First-principles data

SrCdZnF6 (Aea2) | a hybrid's calculation of manganese's light (HSE06 ΔSCF on r²SCAN+U's structure, scaled to measurement) | emission energy Eem of Mn²⁺ 2.20 eV